First-principles data

[hybrid DFT (HSE06)] cubic La₂AgPb in Fm3̄m: volume = 30 Å³ per atom
[DFT-PBEsol] hexagonal ordered Ba₀.₅Ca₀.₅Si₂ in P6/mmm, (1+1) SL: volume = 22 Å³ per atom
[optB88-vdW] HfRuSi in P-6m2: volume = 16 Å³ per atom
[vdW-DF3-opt1] davemaoite (CaSiO₃) in Pm3̄m: volume = 9 Å³ per atom [expt.: CaSiO3 (P-1): volume 13.26 Å³/atom (diffraction)]
[DFT (r2SCAN)] cubic KNbO₃: volume = 13 Å³ per atom [expt.: KNbO3 (P4mm): volume 12.98 Å³/atom (diffraction)]
[PET-OMat-S (machine-learned potential)] tetragonal Cs₄Cd₄P₂BiSb in P4mm, (1+1) SL: volume = 35 Å³ per atom
[SevenNet-l3i5 (machine-learned potential)] Mg2ZrTiO6 in R3, 2 + 2 superlattice: volume = 11 Å³ per atom
[DFT (r2SCAN)] monoclinic Mn₂CoNiSi₂ in P2₁/c, (2+2) SL: volume = 12 Å³ per atom